titania-II, -1% biaxial strain in the (001) plane by LDA → V/N 9.8 A^3/atom [experimental value: unstrained TiO2 (P42/mnm): volume = 10.39 Å³/atom (diffraction)]
BeZn₃S₄ [#215] by PBEsol → longitudinal sound velocity v_l (polycrystalline) 5.952 km s⁻¹, transverse elastic wave velocity in the polycrystal 3.233 km s⁻¹, Debye temperature derived from elastic moduli 410.7 K
PtTiNb2S8 [P3m1] by HSE06+D3(BJ) → near-Fermi-level density of states (DOS, window half-width ≈ 0.4 eV) 0.285 states/eV per atom
ZrSnSi2CGe3 [Cm] by PBEsol → formation energy from the elements 0.17 eV per atom
CaYSeS [#160] by r²SCAN → lattice parameter a 4.012 angstrom, lattice parameter c 20.02 angstrom, density 4.282 g/cc, average nearest-neighbor distance 2.823 angstrom, d_min(Se–first shell) 2.887 angstrom, longest Se bond length in the first coordination shell 2.925 angstrom
W₂RuCu [#65] by SOGGA11 → near-Fermi-level density of states (DOS, window half-width ≈ 0.2 eV) 0.624 states/eV per atom
Be₂Cd₃S₃Se₂ [#160] by AM05 (remark: doubtful: it includes the strain energy of another functional's geometry) → formation energy from the elements -0.55 eV per atom
CrB-type nickel monoboride by rev-vdW-DF2 → formation energy from the elements -0.25 eV per atom [experimental value: formation enthalpy = -46 kJ/mol, or -0.2384 eV/atom (quoted from thermochemical reference data)]